Computed values

Crystal, Symmetry, Case, observed, Method, Calculated widest gap near the Fermi level [eV], Calculated gap between filled and empty levels [eV]
ordered InGa0.5Al0.5O3, R3, "neutral aluminum on the indium site (AlIn) (site 1 of 2), calculated in a cell of 40 atoms", -, PBE0@PBE, 4.498, 4.498
WSeS, P-6m2, "neutral S vacancy (site 2 of 2), 36-atom cell", "WSeS (P3m1): optical gap 1.89 eV (film, 1 layer, 4 K, reflectance contrast and photoluminescence)", DFT (PBEsol), 0.355, 0.355